Q: What does DFT-r2SCAN give for Zr2CSi in Pmc21?
A: The volume is 14.7 Å³ per atom.

Q: What does DFT (LDA) give for the (110) surface of Na2S in Fm-3m (6.8 Å film)?
A: The mean distance to the nearest neighbour is 2.706 Å, the distance between the film's outermost nuclei is 4.417 Å and the shortest distance between two atoms is 2.691 Å.

Q: What does r²SCAN+D3(BJ) give for a 2D sheet of β-indium monoselenide (2 monolayers)?
A: The ionization potential is 5.94 eV.

Task: estimate the DFT-PBEsol result for a vanadium-for-Ta substitution in ordered Ta$_{0.25}$Nb$_{0.75}$C in Pmm2 (1 out of 4).
Answer: density of states within about 0.4 eV of the Fermi level 0.247 states/eV per atom

Q: What does RPBE give for the ordered In$_{0.5}$Ga$_{0.5}$N (100) surface in Pmn2$_{1}$ (slab thickness = 5.0 Å)?
A: The electron affinity is 4.24 eV.

Task: estimate the DFT-PBE result for the ordered Zr$_{0.5}$Ti$_{0.5}$WN (010) surface in Amm2 (slab thickness = 14.1 Å) (remark: doubtful: the cells may differ in a second way, such as a distortion that only some of them made, so their differences needn't come from the stated change).
Answer: work function 4.21 eV

Task: estimate the DFT-PBEsol result for the BiSbTe$_{4}$ (010) surface in C2/m (slab thickness = 9.2 Å).
Answer: mean distance to the nearest neighbour 2.870 Å, distance between the film's outermost nuclei 7.455 Å and shortest distance between two atoms 2.815 Å

Task: estimate the DFT (LDA) result for the cubic palladium diselenide (001) surface (slab thickness = 6.2 Å).
Answer: work function 5.44 eV
Measurements on PdSe2 (puckered pentagonal layered, Pbca) find a work function of 4.88 eV (film, 20 layers, Kelvin probe force microscopy).